DFT results

| crystal | space group | case | theory | remark | magnetization M [Bohr magnetons per atom] | lab value |
|---|---|---|---|---|---|---|
| K2NiF4-type Sr2VO4 | - | - | LAK | - | 0.14 | - |
| triclinic MnZnF4 | P-1 | - | r2SCAN | not the ground state | 0.83 | - |
| monoclinic VPtSe3Te | Cm | - | OFR2 | - | 0.17 | - |
| monoclinic K5VO5 | C2/c | - | PBE+U | - | 0.00 | - |
| tetragonal FeCoNi2 | I4/mmm | -2.4% (001) biaxial strain | PBEsol+SOC | - | 1.37 | - |
| rhombohedral MnCr2GeS6 | R3 | R3-ordered, unlike-pair fraction 100% | r2SCAN | - | 1.10 | - |
| rhombohedral Cr5Ga2C3 | R-3m | - | r2SCAN | - | 0.64 | - |
| cubic TiTaFeCo | F-43m | - | r2SCAN+rVV10 | - | 0.45 | - |
| hexagonal Ni7Ge | P-6m2 | +3.6% (0001) biaxial strain | r2SCAN | - | 0.52 | - |
| VSn3S4Te4 | P3m1 | - | r2SCAN+rVV10+SOC | - | 0.10 | - |
| tetragonal Ca2Ti2As2OCl2 | I4/mmm | +1.5% (001) biaxial strain | PBEsol | - | 0.00 | - |
| Fe5Al2Si | Fmmm | - | HSE06 | - | 0.00 | - |
| trigonal HfPtVS6 | P312 | - | rev-vdW-DF2 | - | 0.11 | - |
| monoclinic Fe2Au6Li | C2/m | cell parameters taken from Fe2Au6Cu | WC | - | 0.72 | - |
| tetragonal Mn3FeNi4 | P4/mmm | - | TASK | - | 2.22 | - |
| YCrRh6 | P4/mmm | on the lattice of YCrPt6 | LDA | - | 0.00 | - |
| Y3Ni2MnAl3 | P-62m | -1.5% biaxial strain in the (0001) plane | r2SCAN | - | 0.38 | - |
| tetragonal NiPd5Cd2 | I4/mmm | - | LDA | - | 0.10 | - |
| tetragonal CrAlF6 | P4/mmm | P4/mmm-ordered, unlike-pair fraction 33% | r2SCAN+rVV10 | - | 0.38 | - |
| rhombohedral MnGaSbS | R3m | - | PBEsol | not the ground state | 1.23 | - |
| tetragonal NpNi2Ge2 | I4/mmm | - | PBEsol+SOC | not the ground state | 0.65 | - |
| tetragonal Mo2Mn | I4/mmm | cell parameters taken from Nb2Mn | OFR2 | - | 0.60 | - |
| B2 CoSi | - | - | r2SCAN+SOC | - | 0.46 | - |
| tetragonal USbTe | P4/nmm | - | rVV10+SOC | - | 0.74 | saturation moment per atom = 0.6433 μB (2 K, vibrating-sample magnetometry) |
| monoclinic Mo2VTe6 | C2/m | - | rev-vdW-DF2 | - | 0.18 | - |
| VPt3Se6Te2 | P3m1 | - | LDA | - | 0.13 | - |
| monoclinic Mn2Pd3Ag4Au2 | C2/m | FM spin arrangement | SCAN+rVV10 | - | 0.82 | - |
| monoclinic BaLaNiAsO6 | Cm | - | PBEsol | - | 0.20 | - |
| orthorhombic MnFe2Ge3 | Cmmm | - | HSE06 | - | 1.42 | - |
| Ba2MnWO6 | I4/mmm | - | r2SCAN | not the ground state | 0.50 | - |
| tetragonal Fe2NiB2 | P4/mbm | - | PBEsol+SOC | - | 0.62 | - |
| Tm3PbC | Pm-3m | - | LDA | - | 0.98 | - |